Na3VOS3 (Cmc21): calculated and measured properties

Volume
- expt.: 21.18 Å³/atom (diffraction)
- calculated, DFT-r2SCAN: 21.02 Å³/atom
- calculated, r2SCAN+rVV10: 20.6 Å³/atom
- calculated, DFT-HSE06: 21.32 Å³/atom
- calculated, DFT-PBE: 21.78 Å³/atom